First-principles data

At the HSE06 level, a two-dimensional structure of GeSb2Se4 (remark: doubtful) shows an electron affinity of 5.5 eV.
At the PBEsol level, Sr2TiSnO6 [Fm-3m, no. 225] (lattice parameters set to Ba2TiSnO6 values) shows a mean nearest-neighbour distance of 2.161 angstrom and an average nearest-neighbor distance at the 12-coordinate Sr site of 2.862 angstrom.
At the r²SCAN level, KZnCO3F [P-6m2, no. 187] shows an a of 4.976 angstrom, a c lattice constant of 4.066 angstrom, a ρ of 3.495 g/cm³ and a mean nearest-neighbour distance of 1.682 angstrom.
According to PBEsol, Ga3P2N [Cmc2_1, no. 36] ([001] axis strained uniaxially by +2.4%) has a mh* (harmonic average over directions) of 0.304 m_e, an E_strained − E_unstrained of 6.363 meV/atom and a uniaxial stress (+ tensile, − compressive) of 5.109 GPa.
According to EAM (force field), AlCu [P-1, no. 2] ([001] axis strained uniaxially by +1%) has a mean atomic volume of 13 Å³/atom. As measured, unstrained AlCu (C2/m) has a volume of 14.03 Å³/atom (diffraction).
At the HSE06@PBE level, Ge3Br2I4 [P-3m1, no. 164] (+2% biaxial strain parallel to (0001)) shows a theoretical band gap of 1.9 eV.
According to LDA, MgO (magnesia) [F-43m, no. 216] has an a of 4.524 angstrom, a ρ of 2.891 g/cm³ and a mean nearest-neighbour distance of 1.959 angstrom. In experiments on MgO (periclase, cubic, Fm-3m), the density is 3.6 g/cm³.
According to r²SCAN, KLaZr2O6 [I-42m, no. 121] (+2.4% biaxial strain parallel to (001)) has a strain component in the direction normal to (001) of -1.421 %.
At the LDA level, AlInSb2 [P-4m2] (+0.75% uniaxial strain along [001]) (remark: without LO-TO splitting) shows a highest-frequency Γ mode without LO–TO splitting of 313 cm-1.
At the MACE-MPA-0 (machine-learned potential) level, ordered Hf0.75Zr0.25O2 [Amm2, no. 38] shows a mean atomic volume of 11 Å³/atom.
According to rev-vdW-DF2, SiC [P-6m2] (+3.6% biaxial strain in the (0001) plane) has an a of 3.209 angstrom, a c lattice constant of 6.580 angstrom, a ρ of 2.270 g/cm³, a mean nearest-neighbour distance of 1.853 angstrom, a shortest C–X distance (X in the first shell) of 1.853 angstrom and a longest C–neighbour distance in the first coordination sphere of 1.853 angstrom. In the lab, unstrained SiC (phase not stated) shows a density of 3180 kg/m³.
According to PBE, ordered Y3Sc0.5Ga0.5N4 [C2/m, no. 12] ([001] axis strained uniaxially by +0.5%) has an electron effective mass m* of 0.22 m_e.
At the PBE+U level, TlFeGeO4 [P2_13, no. 198] shows an a of 8.159 angstrom.
At the PBE level, DyNi2Al3 [P6/mmm, no. 191] shows a heat of formation of -0.7 eV per atom.
According to r²SCAN, TaPbS2 [P6_3/mmc, no. 194] has a softest optical mode frequency at q = 0 (negative if unstable) of 15.14 cm-1.
At the r²SCAN level, YAlO3 (yttrium orthoaluminate) [R-3c, no. 167] shows a softest optical mode frequency at q = 0 (negative if unstable) of 32.87 cm-1.
At the MACE-MPA-0 (machine-learned potential) level, ScNbO2 [R-3m, no. 166] shows a softest optical mode frequency at q = 0 (negative if unstable) of 156.9 cm-1.
At the PBEsol level, PtPdSi2 [P2_1/m, no. 11] (-2% biaxial strain parallel to (010)) shows a density of electronic states g(E) within roughly 0.2 eV on either side of the Fermi level of 0.212 states/eV per atom, an E_strained − E_unstrained of 8.140 meV/atom and an average in-plane normal stress (+ tensile, − compressive) of -4.662 GPa.
According to PBEsol, KScIrO4 [I4mm] has a ρ of 6.521 g/cm³, a mean nearest-neighbour distance of 1.998 angstrom, an a of 3.845 angstrom, a c lattice constant of 11.72 angstrom and an average distance from the Sc site to its first coordination shell of 1.922 angstrom.
At the PBEsol level, Ba3ZrTi2O9 [Amm2, no. 38] shows a mean atomic volume of 13 Å³/atom.
At the r²SCAN level, antiperovskite Sc3InB [Pm-3m, no. 221] (pressurized to 3 GPa) shows a mean atomic volume of 20 Å³/atom. Experimentally, Sc3InB (Pm-3m) at ambient pressure has a volume of 18.96 Å³/atom (diffraction).
According to GFN1-xTB (tight binding), SnSi5 [Imm2, no. 44] (-2% biaxial strain parallel to (001)) has a softest optical mode frequency at q = 0 (negative if unstable) of 69.48 cm-1.
According to PBEsol, VNbO4 [P-4m2] has a softest optical mode frequency at q = 0 (negative if unstable) of -153.4 cm-1.
At the PBE+D3 level, rock-salt cadmium(II) oxide (remark: doubtful) shows a density of electronic states g(E) within roughly 0.4 eV on either side of the Fermi level of 0.050 states/eV per atom.
According to HSE06, CuBiO2 [P4mm, no. 99] has a theoretical band gap of 0.0 eV.
According to MEAM (force field), Mn2FeNi [P4/mmm] (-2.25% biaxial strain in the (100) plane) has a mean atomic volume of 12 Å³/atom.
At the GFN1-xTB (tight binding) level, ordered WS1.5Se0.5 [P3m1, no. 156] shows a K0 of 62 GPa.
At the MS2 level, Cs2AgF4 [I4/mmm] (remark: doubtful: it includes the strain energy of another functional's geometry) shows a heat of formation of -2.1 eV per atom.
At the SevenNet-0 (machine-learned potential) level, ordered Ta0.5Nb0.5P [Imm2, no. 44] (+2.4% biaxial strain in (010), no Poisson relaxation) shows a softest optical mode frequency at q = 0 (negative if unstable) of 92.59 cm-1.
At the PBE level, Y2O3 [P6/mmm] (started as P-62m) (remark: doubtful: it includes the strain energy of another functional's geometry) shows an E − E(P-3m1) of 142.1 meV/atom.
According to PBE, Sr3Co2S5Cl2 [I4/mmm, no. 139] (remark: doubtful: it includes the strain energy of another functional's geometry) has a heat of formation of -1.3 eV per atom.
According to WC, Cd2ZnS2Se [I-4m2, no. 119] (+0.5% biaxial strain parallel to (001)) has an E_strained − E_unstrained of 0.191 meV/atom and an average in-plane normal stress (+ tensile, − compressive) of 0.279 GPa.